spinel MgRh2O4 (Fd-3m): calculated and measured properties

Volume: calculated: DFT (PBE) 11.45 Å³/atom; DFT (PBEsol) 11.07 Å³/atom; SevenNet-0 (machine-learned potential) 11.6 Å³/atom; AM05 11.15 Å³/atom; revPBE 11.8 Å³/atom; r2SCAN meta-GGA 11.15 Å³/atom; DFT-LDA 10.8 Å³/atom; HSE06 hybrid DFT 11 Å³/atom; r2SCANh 11.03 Å³/atom; r2SCAN+U+rVV10 11.06 Å³/atom; PET-OMat-S (machine-learned potential) 11.47 Å³/atom; CHGNet 0.3.0 (machine-learned potential) 11.6 Å³/atom; PET-OMat-S+D3(BJ) (machine-learned potential) 11.24 Å³/atom; MACE-MPA-0 (machine-learned potential) 11.6 Å³/atom | lab: 11.08 Å³/atom (diffraction)
Lattice constant a: calculated: r2SCAN meta-GGA 8.551 Å; DFT (PBE) 8.622 Å; DFT (PBEsol) 8.524 Å | lab: 8.53 Å (powder); 8.527 Å (spinel)